First-principles data

At the HSE06 level, orthorhombic AlGa₂N₂P [Imm2] shows a photon energy at which the absorption coefficient reaches 10 μm⁻¹ of 3.872 eV, a reflectance (589 nm) of 20.45 %, a n(589 nm) of 2.651, an extinction coefficient at 589 nm of 0.020, a n(193 nm) of 2.938 and an extinction coefficient at 193 nm of 1.895.
At the PBEsol level, tetragonal FeMnNbSc [P4₂/mmc] ((001) plane strained biaxially by +1.5%) shows a DOS within ~0.2 eV of E_F of 0.956 states/eV per atom, a spin polarisation near the Fermi level of -44.87 %, a highest spin moment of any atom of 0.447 Bohr magnetons, a strain energy per atom of 6.763 meV per atom and a mean biaxial stress (tension positive) of 4.996 GPa.
At the PET-OMat-S (machine-learned potential) level, rhombohedral AlGaIn₅P₇ [R3m] ((0001) plane strained biaxially by -1.2%) shows a strain energy per atom of 3.211 meV per atom and a mean biaxial stress (tension positive) of -1.734 GPa.
At the rev-vdW-DF2 level, MgSc2S4 [R-3m] shows a C11 of 71.84 GPa, a C12 of 42.97 GPa, a C13 of 39.55 GPa, a C33 of 23.18 GPa and a C44 of 10.05 GPa.
At the SevenNet-l3i5 (machine-learned potential) level, monoclinic CaGaIrO₆Sr [Cm] (uniaxially strained by +1% along [001]) shows a volume per atom of 12 Å³ per atom.
At the TASK level, Au3PSSe3 [Cm] shows a calculated energy gap of 0.4 eV.
According to HSE06, tetragonal copper tantalum selenide [I4̄2m] has a calculated energy gap of 1.2 eV. Experimentally, Cu3TaSe4 (P-43m) has a band gap of 2.43 eV (powder, optical absorption).
According to PET-OMAD-S (machine-learned potential), cubic Cd₆W [Fm3̄m] (remark: without LO-TO splitting) has a top zone-centre optical mode of 185 cm⁻¹.
At the PET-OMat-S (machine-learned potential) level, rhombohedral AgSe₈W₆ [R3̄] (remark: without LO-TO splitting) shows a top zone-centre optical mode of 280 cm⁻¹.
According to PET-OMat-S (machine-learned potential), orthorhombic Ag₂Au₂BiSn [Cmcm] has a formation energy per atom of -0.1 eV/atom.
At the PBEsol level, rhombohedral C₃HfNb₂W [R3m] (at 6 GPa) shows a DOS within ~0.2 eV of E_F of 0.407 states/eV per atom.
At the PBEsol level, orthorhombic Co₅Pd₂ [Immm] (spins antiparallel between neighbouring (110) planes) shows a volume per atom of 12 Å³ per atom.
According to r2SCAN, half-Heusler zirconium nickel tin [F4̄3m] has a Poisson's ratio (Voigt–Reuss–Hill average) of 0.246, a polycrystalline longitudinal sound velocity of 5.538 km s⁻¹, a polycrystalline shear wave velocity of 3.216 km s⁻¹ and a Debye temperature from elastic constants of 397.7 K. In experiments on it, the Poisson's ratio is 0.262 (half-Heusler, polycrystal, RUS) and the Debye temperature is 398 K (from elastic constants, speeds of sound).
At the HSE06 level, trigonal barium zincate [P3₁21] (uniaxially strained by -1% along [0001]) shows a volume per atom of 17 Å³ per atom. Measurements on unstrained BaZnO2 (P3121) find a volume of 16.84 Å³/atom (diffraction).
At the HSE06 level, orthorhombic AgCaScTe₃ [Cmcm] (using the SrScAgTe₃ cell parameters) shows a calculated direct band gap of 1.239 eV.
According to PBEsol+U, triclinic AgO₆V₂ [P1̄] (at 8 GPa) has a net spin moment of 0.0 μB per atom.